Simulation summary

Cs2SnI6 (Fm-3m), ε_[001] = +2%, uniaxial | DFT-PBEsol | mean atomic volume: 43.1 Å^3/atom [measured: unstrained Cs2SnI6 (Fm-3m): volume 43.67 Å³/atom (293 K, diffraction)]
FeSi-type RuGe | MACE-MPA-0+D3(BJ) (machine-learned potential) | mean atomic volume: 14.2 Å^3/atom
GeGa2Se2Te2 (I-4m2) | DFT (r2SCAN) | mean atomic volume: 24.7 Å^3/atom
rutile MgF2 (P42/mnm) | PBE+U | mean atomic volume: 11.3 Å^3/atom [measured: volume 10.88 Å³/atom (diffraction)]